First-principles data

Compound	Space group	System	Method	Remark	Result	experiment
B2 IrAl	Pm$\bar{3}$m	at 8 gigapascals	LDA (VWN)	-	polarization-averaged intraband plasma energy 4.467 eV; orientationally averaged ρλ figure of merit 22.50 10⁻¹⁶ Ω m²	-
TaGa$_{3}$	I4/mmm	at 6 gigapascals	PBE	doubtful	polarization-averaged intraband plasma energy 2.465 eV; Drude ħω_p (ab-plane component) 2.441 eV; unscreened plasma frequency along c 2.511 eV; resistivity–mean free path product in the basal plane 46.36 10⁻¹⁶ Ω m²	-
fcc nickel	-	nonmagnetic calculation	PBEsol	-	polarization-averaged intraband plasma energy 6.509 eV; orientationally averaged ρλ figure of merit 2.928 10⁻¹⁶ Ω m²; total energy relative to the FM-initialised calculation 53.80 meV per Ni atom	Ni (Fm-3m): plasma energy 4.9 eV, product of resistivity and mean free path 18.3 10⁻¹⁶ Ω m² (film, 295 K, by Fuchs' model, Fuchs-Sondheimer fit of resistivity against thickness)